First-principles data

Within r²SCAN, NbLi3O4 (space group C2/m, no. 12) (elements: metals) is found to have a formation energy of the most stable exchange antisite pair of 1.53 eV.
A V_Mn[0] center in Al5Ni8Mn7 (space group I4/mmm, no. 139) (Mn-rich conditions) was studied in r²SCAN, where its formation energy equals 1.27 eV.
Within r²SCAN, Cu2Te (space group P-3m1) is found to have a volume of 19.6 A^3/atom.
GaTi4O2 (space group R3m, no. 160) was studied in a learned potential, on a structure that the potential relaxed and DFT didn't, where its MLIP-relaxed volume (no DFT relaxation) equals 13.32 A^3/atom, its E_f (MLIP energy and geometry, not DFT-relaxed) equals -1.549 eV atom⁻¹ and its ML-potential decomposition energy (negative if stable, structure relaxed by the potential and not by DFT) equals 255 meV atom⁻¹.
Gd4BaSi3O13 (space group P63, no. 173) (site: Gd1) was studied in a calculation of Ce³⁺'s light (r²SCAN+U ΔSCF and a learned potential's force constants), where its width of each of the two Ce³⁺ emission bands at 300 K equals 186 meV.
The (111) surface of CoOs3Si6 (space group P-4c2) was studied in r²SCAN, where its surface energy γ equals 1.80 J/m².
Within r²SCAN, Ta4Rh3O12 (space group Immm, no. 71) is found to have an enthalpy of formation of -2.19 eV atom⁻¹.
Nb12Cs5O32 (space group Cm, no. 8) was studied in r²SCAN, where its volume equals 16.8 A^3/atom.
Within HSE, LiF (space group Fm-3m) is found to have a calculated direct gap Eg^dir of 11.79 eV. Experimentally, it has a band gap of 13.7 eV (single crystal, optical absorption).
Within a learned potential, harmonic, on a structure that the potential relaxed and DFT didn't, MgB2F8 (space group C2/m, no. 12) is found to have a minimum optical mode frequency at Γ from a machine-learning force field (MLFF, imaginary modes negative) of 28 cm^-1, a MLIP highest zone-center phonon frequency without the non-analytical correction of 1265 cm^-1, a lowest phonon frequency at cell-doubling wavevectors from a machine-learning potential (negative if imaginary) of 36 cm^-1, a wavenumber of the largest imaginary mode from a machine-learned force field (written as negative, 0 if absent) of 0 cm^-1, an upper limit of the phonon spectrum predicted by an ML potential of 1345 cm^-1 and a mean phonon frequency ⟨ω⟩ (MLIP) of 464 cm^-1.
Within HSE, MgF2 (space group Pnma, no. 62) is found to have a calculated direct gap Eg^dir of 9.35 eV. Experiment gives MgF2 (P42/mnm) a band gap of 12.4 eV (reflectance).
Within r²SCAN, of the electrons alone, at long wavelengths, Ba5Sr2O5(O2)2 (space group P-1) is found to have a refractive index anisotropy (Δn) of 0.051 and a refraction index of 1.925.
Hf4SbN4Te (space group P-3m1, no. 164) was studied in r²SCAN, where its bulk modulus B0 equals 148 GPa.
Within r²SCAN, TaHfBa2RbO7 (space group P4/mmm, no. 123) is found to have a density of 7.35 g/cm^3 and a cohesive energy Ec of 6.47 eV atom⁻¹.
Within r²SCAN, the (0001) surface of NiSn4Te2 (space group P-3m1) (no spin) is found to have a work function φ of 4.95 eV.
FeAlAs2O8 (space group C2, no. 5) was studied in r²SCAN+U, where its max. atomic moment equals 3.84 μB, its volume magnetization μ0M equals 0.00 T and its energy of the lowest non-ferromagnetic order relative to the ferromagnetic state equals -1 meV per magnetic atom.